First-principles data

CeMg (space group Pm-3m), +2.4% uniaxial strain along [001] by PET-OMat-S (machine-learned potential) → average volume per atom 28.1 A^3/atom; vs observed: unstrained CeMg (Pm-3m): volume 29.61 Å³/atom (diffraction)
monoclinic Ta2AlLaS8 (space group Cm), biaxially strained by -3% in the (001) plane, cell otherwise fixed by DFT (PBE) → strain energy 19.12 meV atom⁻¹, mean biaxial stress (tension positive) -4.481 GPa
orthorhombic AlFeF5 (space group Immm), +2.25% uniaxial deformation along [010], cell otherwise fixed by DFT (PBEsol) → ⟨dNN⟩ 1.835 Å, shortest bond length from Fe to its first coordination sphere 1.932 Å, maximum distance from Fe to its first-shell neighbors 1.932 Å
monoclinic ordered Ba0.5Sr0.5TeO3 (space group Pm), (001) in-plane biaxial strain of +2% by DFT (LDA) → strain energy 4.401 meV atom⁻¹, mean biaxial stress (tension positive) 2.234 GPa
trigonal Ge3C (space group P3m1), [11-20], [1-100] shear strain component = +2.25% by MACE-MPA-0 (machine-learned potential) → strain energy 0.784 meV atom⁻¹, τ 0.650 GPa
monoclinic ordered In0.75Ga0.25N (space group Pm), +3% uniaxial deformation along [010], cell otherwise fixed by DFT (PBEsol) → strain energy 8.757 meV atom⁻¹, uniaxial stress (tension positive) 6.388 GPa
C15 Pd2Eu by DFT (PBEsol) → average volume per atom 18.8 A^3/atom
orthorhombic PtCoHfSi2 (space group Cmme) by PET-OMat-S (machine-learned potential) → average volume per atom 14.6 A^3/atom
rock-salt strontium monosulfide (space group Fm-3m), (110) in-plane biaxial strain of +3.6% by DFT (PBE) → average volume per atom 29.3 A^3/atom; vs observed: unstrained SrS (Fm-3m): volume 27.26 Å³/atom (diffraction)
monoclinic BiSbS3 (space group C2), (001) in-plane biaxial strain of +1% by optB88-vdW → theoretical direct band gap 1.252 eV
tetragonal Ti2SnSrO6 (space group P4mm) by PW91 → theoretical direct band gap 2.181 eV
PbZr3O4F6 (space group Fm-3m) by HSE06@PBE → theoretical direct band gap 5.057 eV